formula, space group, case, method, result, measured
tetragonal ordered Ga0.5Al0.5P, P-4m2, -, hybrid DFT (HSE06), formation energy from the elements -0.63 eV per atom, -
orthorhombic LiGeSi3As4, Pbam, start: r²SCAN, G0W0 from r²SCAN, smallest direct energy gap from single-shot GW with r²SCAN orbitals and eigenvalues 1.95 eV; difference between the direct and fundamental band gaps (G0W0 from r2SCAN) 0.46 eV, -
tetragonal Ti3GeO8, P4122, (100) face, DFT (r2SCAN), surface energy per unit area 0.82 J/m^2, -
monoclinic Se7S2, C2, -, r²SCAN+rVV10, net magnetic moment μ 0.00 Bohr magnetons per atom, -
tetragonal Mg2TiO4, -, (110) face, DFT-PBEsol, E_vac − E_VBM 6.03 eV, -
KNaSn2O2F6, Pnma, -, hybrid DFT (HSE06), theoretical band gap E_g 4.91 eV, -
tetragonal Ni4Zn3Pb, P4/nmm, -, DFT (r2SCAN), shear elastic modulus 24 GPa; tensile modulus 64 GPa, -
monoclinic RaNiP2O7, P21/c, -, r²SCAN+U, theoretical band gap E_g 3.79 eV, -
InGa5S6, Cm, -, DFT (r2SCAN), volume 23.4 A^3/atom, -
tetragonal CuBe2InTe4, I-4, -, hybrid DFT (HSE06), theoretical min. direct gap 1.80 eV; bandgap calculated with spin–orbit coupling (SOC) 1.40 eV, -
langasite-type Sr3Ga2Ge4O14, -, (10-10) face, DFT (r2SCAN), surface energy per unit area 1.17 J/m^2, -
cubic LiAg3HfTe4, P-43m, -, HSE06 with spin-orbit coupling, theoretical band gap E_g 2.19 eV, -
α-NaAlO2, -, -, DFT (r2SCAN), self-trapping energy of the hole polaron 0.77 eV; separation between the STH level and the top of the valence band 2.19 eV, -
La3O3(O2)2, P21/m, -, DFT (r2SCAN), density 5.89 g/cm^3; energy relative to competing phases 57 meV atom⁻¹; atomization energy per atom 5.94 eV per atom, -
ahrensite (Fe2SiO4), -, "ion: H, by: interstitial, directions: 3", "HSE06 (on a learned potential's structures, which DFT didn't relax again where its forces were small, with any size correction from that potential's own relaxations, and in HSE06's lattice)", HSE06-calculated migration energy E_m for 3D diffusion of H_i 0.16 eV, -
tetragonal CoPd, P4/nmm, -, DFT (r2SCAN), bulk modulus B_0 197 GPa, -
orthorhombic Ba3Ag2O5, Pbca, -, DFT (r2SCAN), volume 17.8 A^3/atom, -
rhombohedral LiNb2S4, R-3m, -, r²SCAN+rVV10, bulk modulus B_0 64 GPa, -
trigonal Hf5Cd2B8, P-3m1, -, DFT (r2SCAN), bulk modulus B_0 175 GPa, -
Ni6IrCu, P-6m2, -, DFT (r2SCAN), net magnetic moment μ 0.61 Bohr magnetons per atom, -
tetragonal HfSn2O6, P42/mnm, -, hybrid DFT (HSE06), volume 12.2 A^3/atom, -
rhombohedral Na3Cu3P2, R-3m, neutral vacant Cu site (VCu), DFT (r2SCAN), change in total cell magnetization due to one vacancy 0.64 μ_B, -
rhombohedral Pt2As3, R-3c, -, DFT (r2SCAN), bulk modulus B_0 133 GPa, -
NaBa2Sr2SiS4, P2, -, DFT (r2SCAN), theoretical min. direct gap 1.06 eV, -
orthorhombic TiMnSi4, F222, -, DFT (r2SCAN), density 4.64 g/cm^3; energy relative to competing phases 101 meV atom⁻¹; atomization energy per atom 4.72 eV per atom; N(E_F) 0.21 per eV per atom, -
LiMg2Cu3, P63/mmc, -, DFT (r2SCAN), bulk modulus B_0 76 GPa, -
ScOs5Al7, I4mm, -, DFT (r2SCAN), formation energy from the elements -0.57 eV per atom, -
TaSbO4, Cc, -, DFT (r2SCAN), shear elastic modulus 61 GPa; tensile modulus 152 GPa, -
orthorhombic CaFe4(AsO4)2(SO4)4, Fddd, -, r²SCAN+rVV10, volume 11.9 A^3/atom, -
hexagonal Cu3Sn, P63/mmc, -, r²SCAN+rVV10, shear elastic modulus 49 GPa; tensile modulus 131 GPa, "Cu3Sn (Pmmn): shear modulus = 41.69 GPa (293 K, from Young's modulus and Poisson's ratio measured in compression); Cu3Sn (ε): Young's modulus = 133 GPa"
hexagonal Zr4SnB2N2, P-6m2, -, DFT (r2SCAN), formation energy from the elements -1.27 eV per atom, -
tetragonal CdAs2, I4122, -, hybrid DFT (HSE06), theoretical min. direct gap 1.50 eV; bandgap calculated with spin–orbit coupling (SOC) 0.93 eV, band gap = 1.0 eV (298 K)